Computed values

Fe3As [P63/mmc] by optB86b-vdW → density of states within about 0.2 eV of the Fermi level 0.992 states/eV per atom, spin polarisation near the Fermi level -21.44 %, largest spin moment on one atom 1.955 μB
W3VS5Se3 [P3m1], neutral Se vacancy (site 3 of 3), 36-atom cell by rVV10 → density of states within about 0.4 eV of the Fermi level 0.174 states/eV per atom, spin polarisation near the Fermi level -25.40 %, net spin moment of the cell 2.662 μB, largest spin moment on one atom 0.807 μB
Zr5Te6 [P-3m1], Pb substituting for Zr (site 4 of 4), 1 in 15 by SG4 → density of states within about 0.4 eV of the Fermi level 0.622 states/eV per atom
Na<sub>2</sub>PtI<sub>6</sub> [No. 148], two-dimensional (2D) nanosheet, 2-layer by PET-OMat-S+D3(BJ) (machine-learned potential) → cleavage energy 0.29 J/m²
Cu<sub>2</sub>GeSe<sub>3</sub> (100) surface [No. 36], film thickness 11.7 Å by HSEsol → ionization potential 5.43 eV
HfTi<sub>2</sub>C (100) surface [No. 65], film thickness 11.4 Å by PET-MAD-S 1.6 (machine-learned potential) → surface energy 2.11 J/m²
LaPd<sub>4</sub>Sn<sub>6</sub>, (001) surface slab, roughly 10 angstroms thick, using the ordered phase's crystallographic axes, outermost tin atoms replaced by lead by HSE06 hybrid DFT → work function 4.11 eV
La<sub>3</sub>AuGa<sub>3</sub>Ge<sub>2</sub> [No. 157] by r2SCAN meta-GGA → lattice constant a 7.403 Å, lattice constant c 4.417 Å
LaRhAsF (100) surface [No. 129], film thickness 12.0 Å by AM05 → work function 3.38 eV
Sc<sub>6</sub>IrRh<sub>3</sub>Sn<sub>2</sub> [No. 107] by SevenNet-0 (machine-learned potential) → shear modulus (Hill average) 25.18 GPa, Young's modulus (Hill average) 70.56 GPa, highest zone-centre vibration of the computed cell 213.4 cm⁻¹, energy of mixing from Sc3Ir2Sn and Sc3Rh2Sn in the P4/mmm structure -4.958 meV/atom, Poisson's ratio (Hill average) 0.401, longitudinal speed of sound in a polycrystal 4.555 km/s
SrPdTe [No. 187], neutral palladium-on-tellurium antisite (site 1 of 2), periodic cell with 36 atoms by r2SCAN meta-GGA → mean outward shift of the defect site's first shell of neighbours -0.007 Å, largest shift of a host atom 0.096 Å
Ba<sub>2</sub>IrO<sub>4</sub> [No. 139], sulfur-on-oxygen substitution (next to 1 Ir), site fraction 1/20 by r2SCAN meta-GGA → substitution energy 2.06 eV
BiCd2NaKSb [Cm, no. 8] by HSE06 hybrid DFT → calculated band gap 0.00 eV
Ce<sub>2</sub>S<sub>3</sub>O [No. 224] by r2SCAN meta-GGA → formation energy -2.15 eV per atom
Ta2Nb2Mn [I4/mmm], neutral Ta vacancy, 25-atom cell by SCAN → density of states within about 0.4 eV of the Fermi level 0.964 states/eV per atom
In2Al2BAs5 [R3m], (11-20) surface, 8.0 Å film by HSE06 hybrid DFT → ionization potential 5.44 eV
SrLa<sub>2</sub>Sn<sub>2</sub> [No. 127], lead-on-tin substitution, site fraction 1/12 by r²SCAN+rVV10 → density of states within about 0.4 eV of the Fermi level 0.653 states/eV per atom
Cd<sub>2</sub>SnO<sub>4</sub> [No. 12] by DFT-LDA → volume 12.9 Å³ per atom [measured: Cd2SnO4 (Pbam): volume = 12.51 Å³/atom (diffraction)]
Zn<sub>2</sub>SiGeP<sub>4</sub> [No. 82] by GLLB-SC → hole mass (harmonic mean over directions) 0.333 m_e
MnCr<sub>2</sub>TeO<sub>8</sub> [No. 65] by DFT (PBEsol) (remark: not the ground state) → density of states within about 0.4 eV of the Fermi level 0.342 states/eV per atom, spin polarisation near the Fermi level 54.59 %, largest spin moment on one atom 2.183 μB
WMoRuPt [No. 47] by OFR2 → density of states within about 0.4 eV of the Fermi level 0.613 states/eV per atom
Y4SbBi3 [P2/c] by MS2 (remark: doubtful: it includes the strain energy of another functional's geometry) → formation energy -1.05 eV per atom
Ta<sub>6</sub>RhPt<sub>5</sub> [No. 71] by HISS → calculated band gap 0.00 eV
CsTlCu<sub>2</sub>Cl<sub>4</sub> (100) surface [No. 23], film thickness 7.4 Å by r2SCAN meta-GGA → ionization potential 5.57 eV